Calculated properties

## Au3Cu3Sn2 (Pmm2)
PBEsol results
density of states N(E) averaged over approximately E_F ± 0.2 eV: 0.264 states/eV per atom

## Ir3Cu3Al2 intermetallic (R-3m)
PBE results
lattice parameter a: 4.324 Å
unit cell dimension c: 20.52 Å
volumetric mass density: 12.31 g cm⁻³
nearest-neighbor distance averaged over all atoms: 2.539 Å

## AsI3 (R-3)
PET-OMat-S+D3(BJ) (machine-learned potential) results
volume per atom: 36.4 Å^3/atom
lab value: volume = 40.19 Å³/atom (diffraction)

## gadolinium lanthanum oxide (GdLaO3) (P3m1)
LDA results
volume per atom: 14.5 Å^3/atom

## ordered In0.5Ga0.5S, two-dimensional crystal, with the lattice vectors of InGaSe2
PBEsol results
remark: doubtful
E_vac − E_VBM: 6.22 eV

## ordered Ni2In1.5Al1.5 (P2/m), uniaxial strain ε = -2.4% along [100]
MACE-MPA-0 (machine-learned potential) results
volume per atom: 15.8 Å^3/atom

## ordered HfS1.5Te0.5 (Ima2)
PBEsol results
remark: doubtful: it includes the strain energy of another functional's geometry
ΔH_f: -1.37 eV/atom

## titanium niobium molybdenum nitride (TiNb2MoN4) (P3m1), (11-20) plane strained biaxially by -0.5%
revPBE results
calculated electronic band gap: 0.00 eV

## ordered Ge0.75Si0.25 (P3m1), (0001) plane strained biaxially by -1.2%
MACE-MPA-0 (machine-learned potential) results
remark: without LO-TO splitting
highest optical phonon frequency at Γ: 342 cm-1

## GeSe, sheet, -1% biaxial strain in its plane
PBEsol results
calculated electronic band gap: 0.72 eV

## Al3InP4 (P-43m), +1% uniaxial strain along [001], other dimensions held
PET-OMAD-S (machine-learned potential) results
elastic strain energy: 0.771 meV per atom
uniaxial stress (tension positive): 1.123 GPa

## calcium ruthenium hafnium oxide (CaRu2HfO6) (R32)
PBE results
volume per atom: 11.2 Å^3/atom

## ordered Cd0.4Hg0.6S0.6Se0.4 (R3m)
PET-OMAD-S (machine-learned potential) results
compression modulus: 55 GPa

## ordered Sn0.5Ge0.5 (R-3m), biaxially strained by +3% in the (0001) plane, cell otherwise fixed
LDA results
calculated electronic band gap: 0.00 eV

## CoCuAl (Imma)
PBE results
net magnetic moment μ: 0.30 μB/atom

## LiAgCO3 (P1), P1 configuration, 67% heteroatomic pairs
PBEsol results
remark: doubtful
directionally averaged hole effective mass (harmonic mean): 2.860 m_0

## beta-GaSe, shear strain of +2.25% between the [1-100] and [0001] directions
PBE+D3(BJ) results
remark: without LO-TO splitting
highest optical phonon frequency at Γ: 303 cm-1
lab value: unstrained GaSe (hexagonal layered (beta), P63/mmc): highest zone-centre phonon = 306.4 cm⁻¹ (single crystal, Raman scattering)

## ordered Ge1.5Sn1.5N4 (P-6)
PET-OMat-S (machine-learned potential) results
remark: without LO-TO splitting
highest optical phonon frequency at Γ: 810 cm-1

## matlockite (PbFCl), under 2 GPa
PBE results
calculated electronic band gap: 3.49 eV
lab value: PbFCl (P4/nmm) at ambient pressure: optical gap = 4.59 eV (single crystal, transmission edge)

## La2Mn3Ag9 intermetallic (C222)
PBE results
net magnetic moment μ: 0.32 μB/atom

## RbF (F-43m)
PBE results
ΔH_f: -2.57 eV/atom
lab value: RbF (Fm-3m): formation enthalpy = -558 kJ/mol (298 K, thermochemical tables)

## Ni2Ge (P63/mmc), at 10 GPa
vdW-DF-cx results
remark: doubtful: the average over energy may be far from the value at the Fermi level itself, and can even change the other way
density of states N(E) averaged over approximately E_F ± 0.2 eV: 0.593 states/eV per atom

## Hf2GeSiO8 (Imm2)
revTPSS results
m_e*: 0.38 m_0

## MnFeNi6 intermetallic (P4/mmm), (001) plane strained biaxially by -1.6%
LDA results
net magnetic moment μ: 1.07 μB/atom